formula; symmetry; case; theory; remark; result; observed
CsPbBrCl2; P4/mmm; +1.5% uniaxial strain along [001]; GW (G₀W₀@PBE); -; calculated band gap 2.70 eV; unstrained CsPbBrCl2 (alloy, Pnma): band gap = 2.88 eV
HfGeO4; P-4m2; -; hybrid DFT (HSE06); -; calculated band gap 2.62 eV; -
spinel CdIn2O4; Fd-3m; +2.4% biaxial strain in the (001) plane; SevenNet-l3i5 (machine-learned potential); -; "E(ε) − E(0) 7.054 meV/atom; mean biaxial stress (tension positive) 3.202 GPa"; -
CrMoN2; P-3m1; (0001) in-plane biaxial strain of -1%; MACE-MPA-0 (machine-learned potential); -; "E(ε) − E(0) 4.109 meV/atom; mean biaxial stress (tension positive) -7.245 GPa"; -
Co2NiGe2Si; P3m1; -; MACE-MPA-0 (machine-learned potential); doubtful: it relaxed to a cell whose proportions differ from the given one's by over 8%; lowest optical phonon frequency at Γ (imaginary shown as negative) 13.84 cm-1; -
FeZn13; C2/m; (001) in-plane biaxial strain of +1%; DFT (r2SCAN); -; volume per atom 14.1 Å3/atom; unstrained FeZn13 (C2/m): volume = 14.66 Å³/atom (293 K, diffraction)
AgInCl2; R-3m; -; DFT-PBEsol; -; volume per atom 24.5 Å3/atom; -
ordered ZnS0.5Se0.5; R3m; -; DFT-PBE; -; energy relative to the P3m1 phase -3.39 meV/atom; -
VN; F-43m; -; SevenNet-0 (machine-learned potential); without LO-TO splitting; ω_max(Γ) 337 cm-1; -
B2 CoFe; Pm-3m; +1% biaxial strain in the (001) plane; r2SCAN+rVV10; -; magnetic moment per atom 2.41 μ_B/atom; unstrained CoFe (CsCl type (B2), Pm-3m): saturation moment per atom = 2.35 μB (atomically ordered)
FeRu3Zn2Si2; I4mm; -; MACE-MPA-0 (machine-learned potential); without LO-TO splitting; ω_max(Γ) 319 cm-1; -
Fe6Co; C2/m; -1% uniaxial strain along [001]; DFT-PBE; -; magnetic moment per atom 2.30 μ_B/atom; -
CuGe2; I4/mcm; started as I4/mcm; DFT-PBE; -; calculated band gap 0.00 eV; -
LaBO3; Pnma; P = 1.5 GPa; DFT-PBEsol; without LO-TO splitting; ω_max(Γ) 1367 cm-1; -
Cu; Im-3m; -; DFT-PBE; -; volume per atom 12.0 Å3/atom; Cu (Fm-3m): volume = 11.50 Å³/atom (diffraction)
Li2IrFeO4; R-3m; P = 1.5 GPa; DFT-PBE; doubtful: the run may have ended in a false, metastable or unconverged electronic or spin state; "cell length a 3.005 Å; lattice constant c 28.50 Å; volumetric mass density 7.284 g cm⁻³; nearest-neighbor distance averaged over all atoms 2.069 Å; shortest center-to-vertex distance in the Fe coordination polyhedron 2.020 Å; d_max from Fe to its first coordination shell 2.020 Å"; -
ZrSnS2Se2; P3m1; -; GW (G₀W₀@LDA); -; calculated band gap 0.42 eV; -
RuRh; C2/m; (100) in-plane biaxial strain of +1.6%; DFT-PBE; -; "cell length a 8.898 Å; unit cell dimension b 2.735 Å; lattice constant c 4.758 Å; volumetric mass density 11.89 g cm⁻³; nearest-neighbor distance averaged over all atoms 2.683 Å; shortest center-to-vertex distance in the Ru coordination polyhedron 2.675 Å"; -
Ti3CN2; P-3m1; -; MACE-MPA-0 (machine-learned potential); -; volume per atom 9.7 Å3/atom; -
PtNi4Si5; P4/mmm; -; DFT-PBEsol; -; density of states N(E) averaged over approximately EF ± 0.2 eV 0.323 states/eV per atom; -
tetragonal SiS2; I-42d; -; DFT-PBE; -; volume per atom 23.1 Å3/atom; volume = 21.34 Å³/atom (diffraction)
rutile GeO2; P42/mnm; -; RPBE; -; volume per atom 10.2 Å3/atom; volume = 9.26 Å³/atom (diffraction)
ordered WS1.25Se0.75; Pm; 55% unlike-species pairs, Pm ordering; GFN1-xTB (tight binding); -; volume per atom 17.7 Å3/atom; -
TiMo2NbSi4; Pmm2; -; DFT (r2SCAN); -; volume per atom 14.9 Å3/atom; -